V2O3 (P-1)
functional: HSE06
computed least direct gap: 2.58 eV
experimental value: V2O3 (monoclinic, antiferromagnetic insulator, C2/c): band gap = 0.75 eV (single crystal, optical conductivity)

MoSc$_{6}$O$_{12}$ (No. 148)
functional: GW (G0W0 from r2SCAN)
computed least direct gap: 4.17 eV
quasiparticle weight at valence top: 0.74
quasiparticle weight at conduction bottom: 0.76
computed band gap with spin-orbit coupling: 4.08 eV
computed least direct gap with spin-orbit coupling: 4.13 eV

Fe3TeO8 (P2)
functional: HSE06
computed least direct gap: 1.24 eV
computed band gap with spin-orbit coupling: 1.17 eV

YbFrSe$_{2}$ (No. 166)
functional: HSE06
computed least direct gap: 1.70 eV

CrSr$_{2}$O$_{4}$Cl (No. 57)
functional: HSE06
computed least direct gap: 2.40 eV

Bi$_{2}$YbCaK$_{2}$ (No. 115)
functional: HSE06
computed least direct gap: 1.44 eV
computed band gap with spin-orbit coupling: 0.86 eV
computed least direct gap with spin-orbit coupling: 0.89 eV

K$_{3}$CsSb$_{2}$O$_{5}$ (No. 8)
functional: HSE06
computed least direct gap: 4.10 eV
computed band gap with spin-orbit coupling: 4.03 eV
computed least direct gap with spin-orbit coupling: 4.08 eV

6H-perovskite Ru$_{2}$ZnBa$_{3}$O$_{9}$
functional: HSE06
computed least direct gap: 2.71 eV

PuScCa$_{2}$N$_{4}$ (No. 10)
functional: HSE06
computed least direct gap: 1.82 eV

TiIn$_{3}$Y$_{3}$S$_{8}$ (No. 166)
functional: HSE06
computed least direct gap: 0.30 eV
computed band gap with spin-orbit coupling: 0.30 eV
computed least direct gap with spin-orbit coupling: 0.30 eV

NpPbBa$_{2}$O$_{6}$ (No. 12)
functional: HSE06
computed least direct gap: 2.98 eV

C$_{12}$H$_{8}$F$_{2}$N$_{2}$ (No. 14)
functional: r2SCAN+rVV10
computed least direct gap: 1.92 eV

Cs$_{2}$SeCl$_{4}$ (No. 139)
functional: HSE06
computed least direct gap: 3.48 eV
computed band gap with spin-orbit coupling: 3.44 eV

C$_{6}$H$_{4}$N$_{2}$O$_{4}$ (No. 14)
functional: HSE06
computed least direct gap: 3.51 eV
computed band gap with spin-orbit coupling: 3.49 eV

PaRbTe$_{3}$ (No. 194)
functional: HSE06
computed least direct gap: 0.15 eV
computed band gap with spin-orbit coupling: 0.27 eV
computed least direct gap with spin-orbit coupling: 0.27 eV

Na4NpS5 (I4/m)
functional: HSE06
computed least direct gap: 1.56 eV

CdKPO$_{4}$ (No. 63)
functional: HSE06
computed least direct gap: 4.76 eV
computed band gap with spin-orbit coupling: 4.37 eV

MnTl$_{3}$K$_{3}$O$_{8}$ (No. 166)
functional: HSE06
computed least direct gap: 2.39 eV
computed band gap with spin-orbit coupling: 2.26 eV

CdAg$_{2}$SBr$_{2}$ (No. 36)
functional: HSE06
computed least direct gap: 2.26 eV
computed band gap with spin-orbit coupling: 2.16 eV

Zr$_{4}$YLa$_{3}$O$_{14}$ (No. 166)
functional: HSE06
computed least direct gap: 5.31 eV
computed band gap with spin-orbit coupling: 5.26 eV

ZrEr$_{3}$K$_{3}$S$_{8}$ (No. 166)
functional: r2SCAN+rVV10
remark: 4f levels left out
computed least direct gap: 2.15 eV

NaMgAuTe2 (P2/c)
functional: HSE06
computed least direct gap: 2.01 eV
computed band gap with spin-orbit coupling: 1.70 eV
computed least direct gap with spin-orbit coupling: 1.88 eV

Ge3(BF4)F5 (P21/c)
functional: HSE06
computed least direct gap: 6.39 eV
computed band gap with spin-orbit coupling: 6.34 eV

KTlAgF6 (C2)
functional: HSE06
computed least direct gap: 3.07 eV
computed band gap with spin-orbit coupling: 3.03 eV

C14H13NO5 (P-1)
functional: r2SCAN+rVV10
computed least direct gap: 2.60 eV

BaGeS$_{3}$ (No. 14)
functional: r2SCAN+rVV10
computed least direct gap: 1.94 eV

C$_{6}$H$_{4}$N$_{2}$O (No. 14)
functional: HSE06
computed least direct gap: 3.43 eV
computed band gap with spin-orbit coupling: 3.38 eV

CuAgNaF$_{5}$ (No. 15)
functional: r2SCAN
computed least direct gap: 0.34 eV

CaFeTeO6 (P312)
functional: HSE06
computed least direct gap: 1.77 eV
computed band gap with spin-orbit coupling: 1.62 eV

GeNb2O6 (Cc)
functional: GW (G0W0 from r2SCAN)
computed least direct gap: 3.30 eV
quasiparticle weight at valence top: 0.77
quasiparticle weight at conduction bottom: 0.77
computed band gap with spin-orbit coupling: 3.25 eV
computed least direct gap with spin-orbit coupling: 3.29 eV

PbSHBr (No. 12)
functional: HSE06
computed least direct gap: 3.10 eV
computed band gap with spin-orbit coupling: 2.54 eV
computed least direct gap with spin-orbit coupling: 2.76 eV

Pb$_{3}$As$_{2}$O$_{8}$ (No. 14)
functional: HSE06
computed least direct gap: 4.74 eV
computed band gap with spin-orbit coupling: 4.42 eV
computed least direct gap with spin-orbit coupling: 4.44 eV